[PET-OMAD-S (machine-learned potential)] HfZrRe2Si2 (space group Amm2), -2.25% uniaxial strain along [100]: mean atomic volume = 15.4 Å^3/atom
[vdW-DF-cx] C40 VSi2: mean atomic volume = 12.7 Å^3/atom; vs observed: volume = 12.82 Å³/atom (diffraction)
[PBEsol] In6Se7 (space group P21/m), biaxial ε∥ = -0.75%, (100) plane: mean atomic volume = 25.1 Å^3/atom; vs observed: unstrained In6Se7 (P21): volume = 25.55 Å³/atom (diffraction)
[PBE] Al3BP4 (space group Cm): mean atomic volume = 18.4 Å^3/atom
[PBEsol] YInAlN3 (space group Imm2): mean atomic volume = 11.8 Å^3/atom
[EAM (force field)] Ag2PdAl (space group P3m1), P = 2.5 GPa (remark: doubtful: it relaxed to a cell whose proportions differ from the given one's by over 8%): mean atomic volume = 16.1 Å^3/atom
[r2SCAN+rVV10] Sr2ZrTiO6 (space group I4/m), P = 8 GPa: mean atomic volume = 12.3 Å^3/atom
[PBE] ScNbB4 (space group Pmmm): mean atomic volume = 9.5 Å^3/atom
[SevenNet-l3i5 (machine-learned potential)] tetragonal GeS2 (space group I-42d): mean atomic volume = 25.3 Å^3/atom; vs observed: volume = 22.88 Å³/atom (diffraction)
[r2SCAN] Hf9Nb (space group P-6m2), P = 10 GPa: mean atomic volume = 20.3 Å^3/atom
[LDA] Mn3GaN (space group Pm-3m): mean atomic volume = 10.1 Å^3/atom; vs observed: volume = 11.85 Å³/atom (diffraction)
[PBE] Sn3Ge4Te7 (space group C2/m), -1.5% biaxial strain in the (010) plane: mean atomic volume = 28.9 Å^3/atom